Computed values

Se (selenium) [No. 55] by PET-MAD-S 1.6 (machine-learned potential) => V/N 26.3 Å³ per atom; vs lab value: Se (P21/c): volume 28.47 Å³/atom (173 K, diffraction)
CuScSn2O6 (copper scandium tin oxide) [No. 146] by rigid-ion Morse (force field) => V/N 11.6 Å³ per atom
ScInO3 (scandium indium oxide) [No. 12] by PBEsol => V/N 12.6 Å³ per atom
Cu3Au-type Pt3Sn, biaxially strained by -0.75% in the (110) plane by PBEsol => V/N 16.0 Å³ per atom; vs lab value: unstrained Pt3Sn (Pm-3m): volume 16.00 Å³/atom (diffraction)
Mo (molybdenum) [No. 229] by CHGNet 0.3.0 (machine-learned potential) => V/N 15.9 Å³ per atom; vs lab value: volume 15.57 Å³/atom (diffraction)
YAlO3 (yttrium orthoaluminate) [No. 146] by PBEsol => V/N 11.4 Å³ per atom; vs lab value: YAlO3 (P63/mmc): volume 12.34 Å³/atom (diffraction)
Hf4N3 [I4/mmm], -0.75% uniaxial strain along [001] by PET-OMat-S (machine-learned potential) => V/N 13.2 Å³ per atom
Al2O3 (alumina) [No. 160], +2.4% uniaxial deformation along [0001] by PBEsol => V/N 9.2 Å³ per atom; vs lab value: unstrained Al2O3 (R-3c): volume 8.47 Å³/atom (diffraction)